Task: estimate the PET-OMat-S (machine-learned potential) result for Ag3Al5 [P4mm] (remark: without LO-TO splitting).
Answer: top zone-centre optical mode 301 cm⁻¹

Task: estimate the LDA result for monoclinic Ti-Al compound TiAl5 [Cm].
Answer: V/N 15.6 A^3/atom

Q: What does HSE06 give for orthorhombic V-Mn-Al compound VMnAl2 [Imm2]?
A: The V/N is 12.5 A^3/atom.

Task: estimate the MS2 result for orthorhombic Ti-Rh-Al compound Ti2RhAl5 [Cmmm].
Answer: calculated energy band gap 0.00 eV

Task: estimate the SevenNet-0 (machine-learned potential) result for tetragonal zirconium platinum hydride (Zr2PtH2) [I4/mmm].
Answer: G_Hill 20.90 GPa, Young's modulus E in the Hill approximation 59.92 GPa, C11 150.4 GPa, C12 138.8 GPa, C13 144.9 GPa and C33 253.8 GPa

Task: estimate the r2SCAN0 result for InGa2As3 [P63mc].
Answer: calculated energy band gap 1.50 eV

Q: What does PBEsol give for tetragonal ZrSiO4 [I-4m2]?
A: The V/N is 23.4 A^3/atom.
In the lab, ZrSiO4 (I41/amd) shows a volume of 10.90 Å³/atom (diffraction).

Q: What does r2SCAN give for triclinic K2SeSO5 [P1] (remark: doubtful)?
A: The electron effective mass is 3.44 mₑ.